{"compound": "orthorhombic intermetallic HfNi₅", "space_group": "No. 65", "method": "DFT-r2SCAN", "formation energy per atom [eV atom⁻¹]": -0.25}
{"compound": "monoclinic potassium lead uranium chloride (K₂PbUCl₈)", "space_group": "No. 10", "method": "r²SCAN+U shifted to the HSE06 gap", "E_onset (direct absorption, α = 1/μm) [eV]": 3.78, "calculated absorption edge offset above Eg [eV]": 0.95, "E_onset (direct absorption, α = 10/μm) [eV]": 5.19, "589 nm absorption coefficient due to k-conserving transitions [per μm]": 0.00, "ideal solar cell efficiency for a 0.5 μm thick absorber with direct absorption only [%]": 0.6}
{"compound": "tetragonal barium praseodymium manganese sulfide (BaPr₂MnS₅)", "space_group": "No. 140", "method": "DFT-r2SCAN", "average electron effective mass [m0]": 0.53}
{"compound": "rhombohedral intermetallic Hf₃Ru₄Ga", "space_group": "No. 166", "method": "DFT-r2SCAN", "average interband ε₂ between 800 and 2500 nm": 16}
{"compound": "tetragonal Ti₂SiSb₃", "space_group": "No. 115", "system": "121Sb Mössbauer effect", "method": "DFT-r2SCAN", "average Mössbauer isomer shift (IS) referenced to InSb [mm/s]": 0.40}
{"compound": "orthorhombic hafnium cobalt silicide (Hf₂Co₂Si)", "space_group": "No. 65", "method": "DFT-r2SCAN", "stiffness matrix element C11 [GPa]": 176, "stiffness matrix element C12 [GPa]": 85.5, "stiffness matrix element C13 [GPa]": 94.5, "stiffness matrix element C22 [GPa]": 338, "stiffness matrix element C23 [GPa]": 64.0, "stiffness matrix element C33 [GPa]": 211}
{"compound": "C12H12Ag2N8Zn", "space_group": "P-421c", "method": "r²SCAN+rVV10 shifted to the HSE06 gap", "E_onset (direct absorption, α = 1/μm) [eV]": 4.99, "calculated absorption edge offset above Eg [eV]": 0.01, "E_onset (direct absorption, α = 10/μm) [eV]": 5.16, "589 nm absorption coefficient due to k-conserving transitions [per μm]": 0.00, "ideal solar cell efficiency for a 0.5 μm thick absorber with direct absorption only [%]": 0.0}
{"compound": "orthorhombic hafnium zirconium copper germanide (HfZrCuGe₄)", "space_group": "No. 63", "method": "DFT-r2SCAN", "Ge 4s orbital occupancy per atom": 1.4, "EF-referenced center of mass of the occupied Ge 4s partial DOS [eV]": -8.87, "Ge 4p orbital occupancy per atom": 2.8, "EF-referenced center of mass of the occupied Ge 4p partial DOS [eV]": -3.47}
{"compound": "orthorhombic cesium cadmium hydride (Cs₂CdH₄)", "space_group": "No. 62", "method": "DFT-r2SCAN", "me* along a [m0]": 0.54, "effective mass of electrons along the crystallographic b axis [m0]": 0.55, "c-axis electron effective mass [m0]": 1.5}
{"compound": "monoclinic francium copper tantalum sulfide (Fr₃Cu₃Ta₂S₈)", "space_group": "No. 5", "method": "r²SCAN+rVV10", "principal component of the electric field gradient at the tantalum site [×10²¹ V/m²]": -10.6, "ηQ(Ta)": 0.97, "size of the Ta NMR quadrupolar coupling CQ [MHz]": 812, "highest Ta NQR frequency [MHz]": 156}
{"compound": "HfMnNi6", "space_group": "P63/mmc", "method": "DFT-r2SCAN", "net magnetic moment μ [μB/atom]": 0.70}
{"compound": "cubic strontium zinc iron oxide (Sr₄ZnFe₃O₁₂)", "space_group": "No. 229", "method": "r²SCAN+U", "mean atoms-in-molecules (AIM) charge on Sr [e]": 1.64, "mean atoms-in-molecules (AIM) charge on Zn [e]": 1.46, "mean atoms-in-molecules (AIM) charge on Fe [e]": 1.97, "mean atoms-in-molecules (AIM) charge on O [e]": -1.16}
{"compound": "Nd2WO6", "space_group": "C2/c", "method": "DFT-r2SCAN", "V/N [Å³/atom]": 14.0, "experiment": "volume 13.86 Å³/atom (diffraction)"}
{"compound": "tetragonal Cu₂TeI₄", "space_group": "No. 87", "method": "r²SCAN+rVV10", "I 5p orbital occupancy per atom": 5.2, "band center ε_5p − E_VBM of occupied I states [eV]": -3.08}
{"compound": "orthorhombic intermetallic MgNiZn", "space_group": "No. 74", "method": "DFT-r2SCAN", "Ni 3d PDOS at EF (states/eV/Ni atom)": 0.48, "Zn 3d PDOS at EF (states/eV/Zn atom)": 0.011}
{"compound": "rhombohedral K₃Cu(CN)₄ (tripotassium tetracyanocuprate)", "space_group": "No. 161", "method": "DFT-r2SCAN", "energy above the convex hull [meV atom⁻¹]": 44, "cohesive energy [eV atom⁻¹]": 5.00, "ρ_calc [g cm⁻³]": 2.07, "experiment": "density 2.03 g/cm³"}
{"compound": "tetragonal intermetallic TiNb₂Sn", "space_group": "No. 131", "method": "DFT-r2SCAN", "worst-axis ρ0λ [×10⁻¹⁶ Ω m²]": 13.0, "transport spin polarisation [%]": -19}
{"compound": "orthorhombic niobium molybdenum silicide (NbMo₂Si₆)", "space_group": "No. 21", "method": "DFT-r2SCAN", "stiffness matrix element C11 [GPa]": 405, "stiffness matrix element C12 [GPa]": 72.4, "stiffness matrix element C13 [GPa]": 111, "stiffness matrix element C22 [GPa]": 427, "stiffness matrix element C23 [GPa]": 102, "stiffness matrix element C33 [GPa]": 472}
{"compound": "orthorhombic MnP₃O₉ (manganese(III) metaphosphate)", "space_group": "No. 19", "method": "r²SCAN+U", "distance between the nearest phosphorus and oxygen atoms [Å]": 1.47, "distance between the nearest manganese and oxygen atoms [Å]": 1.90}
{"compound": "tetragonal intermetallic HfNi₆Ga", "space_group": "No. 123", "method": "DFT-r2SCAN", "remark": "metallic, and in good metals electrons carry most of the heat", "electronic thermal conductivity from the Wiedemann–Franz law at 300 K [W m-1 K-1]": 40, "Pugh's ductility index (B/G)": 2.26, "speed of sound (longitudinal) [km s⁻¹]": 5.51, "transverse speed of sound [km s⁻¹]": 2.91, "Debye sound velocity vD [km s⁻¹]": 3.25, "Debye temperature [K]": 425, "κph,min [W m-1 K-1]": 1.2}
{"compound": "triclinic ZnAs (zinc monoarsenide)", "space_group": "No. 2", "method": "DFT-r2SCAN", "ωp [eV]": 1.03, "Fermi-surface rms average of vF [×10⁵ m/s]": 4.44, "interconnect figure of merit ρλ [×10⁻¹⁶ Ω m²]": 222, "smallest principal plasma frequency [eV]": 0.55, "maximum plasma energy ħω_p [eV]": 1.42, "figure of merit ρλ along the optimal transport axis [×10⁻¹⁶ Ω m²]": 129}
{"compound": "indium(III) antimonide-IV", "space_group": "No. 63", "method": "DFT-HSE06", "calculated band gap [eV]": 0.00, "experiment": "InSb (F-43m): band gap 0.16 eV"}
{"compound": "monoclinic Na₂Dy₂B₂TeO₁₀", "space_group": "No. 14", "method": "DFT-r2SCAN", "Dy 5d orbital occupancy per atom": 1.2, "band center ε_5d − E_VBM of occupied Dy states [eV]": -2.77, "B 2p orbital occupancy per atom": 1.1, "band center ε_2p − E_VBM of occupied B states [eV]": -4.05, "Te 5s orbital occupancy per atom": 0.7, "band center ε_5s − E_VBM of occupied Te states [eV]": -9.49}
{"compound": "CaFeP2O7", "space_group": "P21/c", "method": "r²SCAN+U", "energy offset ΔE to the next same-spin valence band [eV]": 0.05}